According to DFT-PBEsol, hexagonal NbTa2N3 (space group P-6) has an a of 5.182 Å, a unit-cell edge length c of 2.896 Å, a ρ of 12.25 g/cc, an average distance from each atom to its closest neighbor of 2.071 Å and a mean separation ⟨d⟩ between niobium and its 6 closest neighbors of 2.167 Å.
At the DFT-HSE06 level, a free-standing 2D crystal of ZrS2 (180°-twisted bilayer, S-on-Zr stacking) shows a VBM depth below vacuum of 7.03 eV.
At the MS2 level, tetragonal Ta2LaCeS2 (space group P4mm) shows a density of states N(E) averaged over approximately E_F ± 0.4 eV of 1.258 states/eV per atom.
According to DFT (LDA), trigonal Cr2VNbTi2N6 (space group P-3m1) ((2+2) SL) has a density of states N(E) averaged over approximately E_F ± 0.4 eV of 0.651 states/eV per atom, a DOS spin polarization near E_F of 17.17 % and a maximum atom-resolved spin moment of 1.830 μB.
According to DFT-r2SCAN, HfZrCN (space group Pm) (2 + 2 superlattice) has a density of states N(E) averaged over approximately E_F ± 0.4 eV of 0.234 states/eV per atom.
At the DFT-PBEsol level, orthorhombic Zr2Hf2H7O (space group Cmm2) ((1+1) SL) shows a calculated band gap E_g of 0.00 eV.
At the GFN1-xTB (tight binding) level, SiGe (space group I-4m2) (3 + 3 superlattice) shows a calculated band gap E_g of 0.28 eV. When Si0.5Ge0.5 (alloy, amorphous) is measured, the optical gap is 1.45 eV (film, hydrogenated a-Si,Ge:H, about 50 at.% Ge, glow discharge, Tauc plot).
At the PET-OMat-S (machine-learned potential) level, tetragonal RhCo (space group P4/mmm) ((1+1) SL) shows a cell volume per atom of 12.3 Å^3/atom.
At the HSE06@PBE level, a sheet of MoTe2 (two layers, turned 180°, Te over Te) shows a VBM depth below vacuum of 4.94 eV.
At the DFT (LDA) level, B2 FeCr ((1+1) SL) shows a net magnetization of 0.89 μ_B/atom. In the lab, Fe0.5Cr0.5 (alloy, Im-3m) shows a saturation moment per atom of 0.93 μB (saturation magnetisation at 0 K).
According to Stillinger-Weber (force field), trigonal Zn2HgCdSe4 (space group P3m1) ((2+2) SL) has a cell volume per atom of 25.2 Å^3/atom.
According to revPBE, monoclinic MoReW6 (space group P2/m) ((2+2) SL) has a density of states N(E) averaged over approximately E_F ± 0.4 eV of 0.602 states/eV per atom.
According to PET-MAD-S 1.6 (machine-learned potential), hexagonal MoHfN2 (space group P-6m2) has a cell volume per atom of 10.8 Å^3/atom.
According to DFT-PBE, rhombohedral InScY2N4 (space group R-3m) ((1+1) SL) has a directionally averaged hole effective mass (harmonic mean) of 0.550 m_e.
According to DFT-r2SCAN, ThGeTe (space group I4/mmm) has a density of states N(E) averaged over approximately E_F ± 0.4 eV of 0.230 states/eV per atom.
According to vdW-DF-cx, MnFe2Ni (space group Pmmm) has a calculated band gap E_g of 0.00 eV.
According to DFT-PBE, tetragonal Hf2SiGeO8 (space group I-4) has a calculated band gap E_g of 4.58 eV.
At the DFT-PBEsol level, Ti2SeS (space group Pmc21) (1 + 1 superlattice) (remark: doubtful: the average over energy may be far from the value at the Fermi level itself, and can even change the other way) shows a density of states N(E) averaged over approximately E_F ± 0.4 eV of 0.598 states/eV per atom.
At the DFT-PBE level, monoclinic Zn6SSe5 (space group Cm) shows a cell volume per atom of 23.0 Å^3/atom.
At the EAM (force field) level, AgPd (space group P3m1) (4 + 4 superlattice) shows a cell volume per atom of 15.9 Å^3/atom.
At the PBE+D3(BJ) level, InGaN2 (space group Pmc21) shows a calculated band gap E_g of 0.58 eV. Measurements on In0.5Ga0.5N (alloy, wurtzite, P63mc) find a band gap of 1.75 eV (film, 295 K, optical absorption).
According to MACE-MPA-0 (machine-learned potential), trigonal InScO3 (space group P-3m1) ((2+2) SL) has a cell volume per atom of 12.1 Å^3/atom.
At the HSE03 level, a free-standing 2D crystal of Sc2SeTe2 (remark: doubtful) shows an electron affinity χ of 4.52 eV.
At the DFT-PBEsol level, MnAs (space group Pnma) shows a density of states N(E) averaged over approximately E_F ± 0.4 eV of 0.645 states/eV per atom, a DOS spin polarization near E_F of -41.89 % and a maximum atom-resolved spin moment of 1.706 μB. Experimentally, MnAs (P63/mmc) has an ordered moment of 3.3 μB (for Mn, 4 K, neutron diffraction).
At the r²SCAN+D4 level, a sheet of Al2SeS (two layers, parallel, Se over Al) shows a calculated E_g (direct) of 2.929 eV.
At the PW91 level, CoNiAgCuSn4 (space group Pm) (2 + 2 superlattice) (remark: doubtful: it includes the strain energy of another functional's geometry) shows a ΔH_f of -0.05 eV/atom.
According to DFT-PBE, tetragonal GaAlIn2N4 (space group I-4) ((3+3) SL) has a ρ of 5.924 g/cc, an average distance from each atom to its closest neighbor of 1.999 Å, an a of 4.784 Å, a unit-cell edge length c of 28.10 Å, a mean separation ⟨d⟩ between aluminum and its 4 closest neighbors of 1.915 Å and a mean separation ⟨d⟩ between gallium and its 4 closest neighbors of 1.977 Å.
According to optB88-vdW, hexagonal ZrHfN2 (space group P-6m2) (remark: doubtful: it includes the strain energy of another functional's geometry) has a ΔH_f of -1.92 eV/atom.
At the DFT (LDA) level, Sn2S2TeSe (space group P3m1) (1 + 1 superlattice) shows a calculated band gap E_g of 0.00 eV.
At the rSCAN level, a free-standing 2D crystal of PtSSe (180°-twisted bilayer, Se-on-Se stacking) (remark: doubtful) shows a VBM depth below vacuum of 6.21 eV.
At the DFT-PBEsol level, omeiite (OsAs2) (space group Pnnm) (remark: doubtful) shows a m_e* of 0.30 m_e.
According to DFT-PBE, monoclinic Ru2GeSi (space group P2_1) has a ΔH_f of -0.43 eV/atom.